NiAs-type NbS by r2SCAN → lattice constant a 3.297 Å, lattice constant c 6.633 Å, density 6.647 g/cm³, mean distance to the nearest neighbour 2.524 Å, shortest distance from Nb to its first shell of neighbours 2.524 Å, longest distance from Nb to its first shell of neighbours 2.524 Å [experimental value: a = 3.33, c = 6.39 Å (NiAs type)]
ScAg2SbS4 (P2/m, monoclinic) by PBEsol → bulk modulus 81 GPa
Cu4Se3 (I4_1/amd, tetragonal) by r2SCAN → reflectance at 589 nm 25.38 %, refractive index at 589 nm 1.857, extinction coefficient at 589 nm 1.339, refractive index at 193 nm 1.782, extinction coefficient at 193 nm 1.291
ordered WPtSe2.5Te1.5 (P3m1, trigonal) by HSE06 → theoretical band gap 0.00 eV
ordered CuIn0.5Al0.5S1.5Te0.25Se0.25 (P1, triclinic), pressurized to 0.5 GPa by r2SCAN → volume 21.0 Å³ per atom
Pd2PTe3 (P-3m1), on the lattice of Pd2AsTe3 by PBEsol → bulk modulus 54 GPa
BaSrSbI (R3m) by rev-vdW-DF2 (remark: without LO-TO splitting) → top optical phonon 127 cm⁻¹
Fe7Pd2 (P-3m1, trigonal) by r2SCAN → net moment 2.38 μB per atom
CrPd12Zn3 (P4/mmm, tetragonal) by PBEsol → bulk modulus 185 GPa
SrMgS2 (Pmmn) by PBEsol → energy of formation -1.75 eV per atom
ordered GaP0.6As0.4 (C2, monoclinic), -3% (010) biaxial strain by HSE06@PBE → theoretical smallest direct gap 2.273 eV [experimental value: GaP0.6As0.4 (alloy, F-43m): smallest direct gap 2.16 eV (polycrystal, 1e+17 carriers per cm³, 300 K, electroreflectance)]
AgAlTe2 (I-42d, tetragonal) by HSEsol → theoretical band gap 1.97 eV [experimental value: band gap 2.35 eV]